First-principles data

[r2SCAN] CsNb4O6 (P4/mmm, no. 123): heat of formation = -2.41 eV/atom
[r²SCAN+U] Sc2V2O7 (C2/m): volume = 12.7 A^3/atom
[r²SCAN+U] LiAlV4O6 (C2, no. 5): calculated direct band gap = 2.07 eV
[a study of an altermagnet's splitting in HSE06 (with r²SCAN's k-mesh correction)] CuMnWTe4 (P-42c, no. 112): mean altermagnetic spin-splitting energy calculated with the HSE06 hybrid functional = 0.117 eV
[r2SCAN] BeSiO3 (Cc, no. 9), without spin polarization: heat of formation = -2.90 eV/atom
[r²SCAN+U] KMn2O(BO3) (C2, no. 5): volume = 15.6 A^3/atom
[PBEsol] FeSO4 (Cmcm, no. 63): net magnetic moment μ = 0.00 μB per atom
[r2SCAN] BeB2O3F2 (R3, no. 146): net magnetic moment μ = 0.00 μB per atom
[r2SCAN] K3Ag2O4 (Cmcm, no. 63): volumetric mass density = 3.92 g/cm^3, energy relative to competing phases = -3 meV per atom, cohesive energy E_c = 3.10 eV/atom
[r²SCAN+rVV10] Na4O(OH)2 (I4/mmm, no. 139): net magnetic moment μ = 0.00 μB per atom
[r²SCAN+rVV10] Y2SiCl2 (R-3m, no. 166): volumetric mass density = 3.52 g/cm^3, energy relative to competing phases = -16 meV per atom, cohesive energy E_c = 5.09 eV/atom
[r2SCAN] NiWN2 (P6_3/mmc, no. 194): highest magnetic moment on any atom = 1.51 μ_B, spontaneous magnetization = 0.00 T, absolute value of the spin polarization at E_F = 0.0 %, energy advantage of parallel spin alignment over the best alternative arrangement = -31.8 meV per magnetic atom
[r²SCAN+U] Cs3CoFeO5 (P2_1/m, no. 11): volumetric mass density = 4.47 g/cm^3, energy relative to competing phases = 52 meV per atom
[r2SCAN] KCu2F7 (I4/mmm, no. 139): highest magnetic moment on any atom = 1.02 μ_B, spontaneous magnetization = 0.00 T, energy advantage of parallel spin alignment over the best alternative arrangement = -107.2 meV per magnetic atom
[r²SCAN+rVV10] Hg4O2BrF (Cc, no. 9): net magnetic moment μ = 0.00 μB per atom
[r2SCAN] BaPbTiO4 (P2_1, no. 4): heat of formation = -2.69 eV/atom
[HSE06] LiZn(CO3)(OH) (Pmn21): net magnetic moment μ = 0.00 μB per atom
[r²SCAN+rVV10] Lu4TaNb3O16 (P2, no. 3): volumetric mass density = 8.35 g/cm^3, energy relative to competing phases = 1 meV per atom, cohesive energy E_c = 7.37 eV/atom
[PBEsol+DMFT at 600 K with a fixed double counting, paramagnetic] Fe2AlB2 (Cmmm, no. 65): calculated paramagnetic-phase band gap from dynamical mean-field theory = 0.0 eV, effective mass enhancement from dynamical mean-field theory = 2.3, electronic specific heat coefficient γ per formula unit from dynamical mean-field theory = 27.5 mJ/(mol K²), DMFT local moment μ_loc (instantaneous) = 1.80 μ_B, DMFT persistent local moment = 0.8 μ_B [observed: band gap = 0 eV (metallic, no gap)]
[a learned potential, in random cells that it relaxed and DFT didn't] NaLiGa2Te4 (I-4, no. 82), pair: Li Na: E_ord (MLIP energies, cells relaxed with the MLIP and not DFT) = -4 meV per atom
[r2SCAN] Y2Ni2In (P4/mbm, no. 127): net magnetic moment μ = 0.00 μB per atom
[r2SCAN] Cu(OH)F (Cc): heat of formation = -1.25 eV/atom
[r2SCAN] CuNiF6 (P-1, no. 2) (remark: the magnetic order is undecided): net magnetic moment μ = 0.12 μB per atom
[PBE] BaB2O3F2 (P31m, no. 157): volumetric mass density = 4.50 g/cm^3, cohesive energy E_c = 6.19 eV/atom